Boltzmann equation in r2SCAN+rVV10 run on Mg3CdPo4 (P-3m1) finished: mode-averaged phonon linewidth normalized by frequency at 300 K in r2SCAN with van der Waals corrections = 9.3 %
r2SCAN+U, with HSE06's ε∞ run on Mn4Sr3BaO12 (R-3m, no. 166) finished: highest optical phonon frequency for q → 0 including the nonanalytic term = 767 cm-1, maximum principal refractive index n_max = 2.76
r2SCAN+rVV10 run on In2Pt3Sb (Cmcm, no. 63) finished: magnetization M = 0.00 μ_B/atom
Boltzmann equation in r2SCAN+rVV10 run on ReTe2 (P-1, no. 2) finished: coherence fraction κ_C/(κ_P + κ_C) at 300 K from r2SCAN BTE calculations = 0.00 %, maximum-to-minimum directional phonon thermal conductivity ratio at 300 K from vdW-corrected r²SCAN = 12.5, smallest principal value of the lattice thermal conductivity tensor at 300 K from the Boltzmann transport equation with r²SCAN = 1.87 W/(m K), mode-averaged phonon linewidth normalized by frequency at 300 K in r2SCAN with van der Waals corrections = 0.4 %, average lattice thermal conductivity at 300 K from the Boltzmann transport equation with r2SCAN = 15.30 W/(m K)
r2SCAN meta-GGA run on BaGe2As2 (P42mc), temperature: 300 finished: maximum directional lattice thermal conductivity at 300 K from the Boltzmann transport equation with r2SCAN = 1.57 W/(m K), average lattice thermal conductivity κ_L at 300 K without isotope scattering (Boltzmann transport equation, r2SCAN) = 1.57 W/(m K), 4ph scattering rate Γ_4ph normalised by the total rate for heat-carrying modes at 300 K (BTE with r2SCAN force constants) = 8.0 %, phonon mean-free-path at a normalised accumulated thermal conductivity of 0.5 at 300 K (Peierls–Boltzmann equation, r²SCAN) = 50.7 nm, lattice contribution to the thermal conductivity along a at 300 K (Boltzmann transport, r2SCAN functional) = 1.57 W/(m K), lattice thermal conductivity along the b axis at 300 K (BTE, r2SCAN) = 1.57 W/(m K)
BSE on r2SCAN run on Ca4O2F6 (Cmmm, no. 65) finished: O K-edge linear dichroism = 14.97 Mb, redshift of the first oxygen K-edge peak from the conduction band onset by the Bethe-Salpeter equation = 5.3 eV
HSE06 hybrid DFT run on Cu3KS2 (R-3m, no. 166) finished: calculated min. direct gap = 2.14 eV; vs observed: Cu3KS2 (C2/m): band gap 1.46 eV (powder, UV-vis absorption)
an independent-particle absorption spectrum (r2SCAN, shifted to HSE06's gap) run on Hf5Ca2O12 (P1, no. 1) finished: calculated offset of the absorption edge above E_g = 0.14 eV, 589 nm birefringence = 0.045, index of refraction n for 589 nm light = 2.01
r2SCAN meta-GGA run on IrMo2B2 (Pnnm, no. 58) finished: modulus of rigidity = 156 GPa, Young's modulus = 404 GPa
r2SCAN meta-GGA run on BeHg2Te3 (Imm2, no. 44) finished: crystallographic density D_x = 7.19 g/cm³, energy relative to competing phases = 31 meV atom⁻¹, cohesive energy (E_coh) = 2.18 eV per atom
Boltzmann equation in r2SCAN run on HfSn3O8 (Pmmm), temperature: 300, grain: 20 finished: average lattice thermal conductivity at 300 K from the Boltzmann transport equation with r2SCAN = 31.78 W/(m K), smallest principal value of the lattice thermal conductivity tensor at 300 K from the Boltzmann transport equation with r²SCAN = 24.79 W/(m K), anisotropy factor κ_lat(max)/κ_lat(min) at T = 300 K from the BTE with the r2SCAN meta-GGA = 1.79, mean phonon Γ/ω at 300 K (r2SCAN BTE) = 0.87 %, coherence fraction κ_C/(κ_P + κ_C) at 300 K from r2SCAN BTE calculations = 1.09 %, average lattice thermal conductivity at 300 K for a grain size of 20 nm (r2SCAN) = 9.4 W/(m K)
r2SCAN+U run on Cu2O3 (Fdd2, no. 43) finished: modulus of rigidity = 54 GPa, Young's modulus = 141 GPa
r2SCAN meta-GGA run on RuPt2 (P63/mmc) finished: bulk elastic modulus = 288 GPa
r2SCAN meta-GGA run on GaCaC3 (P6/mmm, no. 191), spin-orbit: if heavy finished: phonon-limited resistivity at 300 K along the most conductive direction (r2SCAN, with any spin-orbit correction) = 8.43 μΩ·cm, ratio of worst-direction to best-direction resistivity in r2SCAN, after any SOC correction = 9.29, phonon-limited resistivity at 77 K from the Ziman formula (r2SCAN, including any spin-orbit correction) = 1.57 μΩ·cm, temperature coefficient of the phonon-limited resistivity at 300 K (r2SCAN, with any spin-orbit correction) = 0.448 % per K, electron Drude lifetime τ_D at T = 300 K from r2SCAN, with spin–orbit correction if any = 26.9 fs, Drude plasma energy at the r2SCAN level, with any correction for the spin-orbit interaction = 3.89 eV
r2SCAN+U with independent particles and HSE06's gap, at long wavelengths run on V2TaMgO6 (P1, no. 1), gap: HSE06, wavelength: 633, thickness: 200 finished: static refractive index in the independent-particle approximation = 2.46, long-wavelength birefringence in the independent-particle approximation = 0.704
r2SCAN meta-GGA run on WBeN2 (R3m, no. 160) finished: modulus of rigidity = 196 GPa, Young's modulus = 485 GPa